Simulation summary

formula & symmetry & system & functional & remark & result & measured \\
\hline
MoSn2S6 & C2/m & - & rev-vdW-DF2 & - & calculated VBM–CBM gap 0.00 eV & - \\
MoTa$_{2}$C$_{3}$ & C2/m, No. 12 & uniaxial strain ε = -1.5% along [001] & DFT-PBEsol & - & D(E) averaged from about 0.4 eV below to about 0.4 eV above E$_{F}$ 0.392 states/eV per atom; total energy per atom referenced to zero strain 3.575 meV/atom; applied uniaxial stress (σ > 0 for tension) -7.194 GPa & - \\
Cd2HgS3 & P3m1 & +2% biaxial strain in the (0001) plane & DFT-PBEsol & - & V/N 25.5 Å3/atom & - \\
GaIn$_{3}$Sb$_{4}$ & P-43m, No. 215 & - & DFT-PBE & - & V/N 34.8 Å3/atom & - \\
CaSrTe$_{2}$ & P4/mmm, No. 123 & - & DFT-PBEsol & - & bulk modulus K 38 GPa & - \\
Ga5PAs4 & I-4 & - & GFN1-xTB (tight binding) & - & bulk modulus K 59 GPa & - \\
Sr3ZnNb2O9 & P-3m1 & - & r2SCAN+rVV10 & - & formation energy from the elements -3.06 eV atom⁻¹ & - \\
SnCl$_{4}$ & P2/c, No. 13 & under biaxial strain of +1.6% in the (001) plane & r2SCAN+D3(BJ) & - & total energy per atom referenced to zero strain 0.456 meV/atom; avg. in-plane stress (+ = tension) 0.346 GPa & - \\
Sb & Pm-3m, No. 221 & at 4 gigapascals & PBE+D3(BJ) & - & V/N 27.1 Å3/atom & Sb (Pm-3m) at ambient pressure: volume = 31.55 Å³/atom (diffraction) \\
Nb4WSi & P4/mcc & - & DFT-PBEsol & - & D(E) averaged from about 0.4 eV below to about 0.4 eV above E$_{F}$ 1.036 states/eV per atom & - \\
hexagonal La$_{2}$O$_{3}$ & - & - & WC & - & softest optical mode frequency at q = 0 (negative if unstable) 110.2 1/cm & - \\
SiGe & C2/m, No. 12 & under biaxial strain of -0.75% in the (100) plane & DFT-PBE & - & electron effective mass m* 0.28 m0 & - \\
MgTiO3 & R3m & - & GW (G₀W₀@LDA) & - & calculated VBM–CBM gap 3.68 eV & MgTiO3 (R-3): band gap = 3.7 eV (298 K) \\
TiOF$_{2}$ & P4/mmm, No. 123 & at 3 gigapascals & revPBE & - & calculated VBM–CBM gap 2.29 eV & TiOF2 (cubic, Pm-3m) at ambient pressure: band gap = 2.97 eV (powder, UV-Vis diffuse reflectance) \\
Sn$_{2}$S$_{3}$Se & Pmc2$_{1}$, No. 26 & uniaxial strain ε = +2.4% along [010] & PBE+D3(BJ) & - & V/N 23.7 Å3/atom & - \\
Nb2SSe3 & P3m1 & - & PBE+D3(BJ) & - & mass per unit volume 6.121 g/cm^3; mean nearest-neighbor separation 2.549 Å; cell length a 3.391 Å; lattice parameter c 12.39 Å; ⟨d$_{NN}$⟩ (Nb site, 6-fold coordination) 2.561 Å & - \\
BN & P63/mmc & - & HSE06@PBE & - & calculated smallest valence-to-conduction band gap at the same k-point 4.924 eV & BN (hexagonal layered, P63/mmc): smallest direct gap = 6.36 eV (film, 300 K, photocurrent excitation spectroscopy) \\
Zr$_{2}$HfN$_{3}$ & C2/m, No. 12 & - & SevenNet-0 (machine-learned potential) & - & softest optical mode frequency at q = 0 (negative if unstable) 88.51 1/cm & - \\
Bi$_{2}$Sb$_{2}$P$_{3}$I$_{3}$ & Cm, No. 8 & - & PBE+D3(BJ) & - & D(E) averaged from about 0.2 eV below to about 0.2 eV above E$_{F}$ 0.328 states/eV per atom & - \\
Al$_{6}$GaN$_{7}$ & R3m, No. 160 & at 5 gigapascals & PBE+D3 & - & V/N 10.4 Å3/atom & - \\
TaRb$_{3}$O$_{8}$ & I-42m, No. 121 & lattice parameters set to Cs$_{3}$TaO$_{8}$ values & DFT-PBEsol & - & softest optical mode frequency at q = 0 (negative if unstable) 15.10 1/cm; relative permittivity ε$_{r}$ (electronic contribution, averaged over directions) 2.597; direction-averaged n(0) 1.611; optical birefringence (extraordinary minus ordinary) -0.004 & - \\
MoSiC$_{2}$ & Ima2, No. 46 & - & DFT (LDA) & doubtful: it includes the strain energy of another functional's geometry & formation energy from the elements 0.36 eV atom⁻¹ & - \\
Zn$_{2}$SO & Cm, No. 8 & sheared by +1.5% between the [001] and [100] axes & WC & - & reciprocal of the direction-averaged inverse hole effective mass 0.430 m0 & - \\
LaAs2FeO6 & R3m & - & PET-OMat-S (machine-learned potential) & - & V/N 17.3 Å3/atom & - \\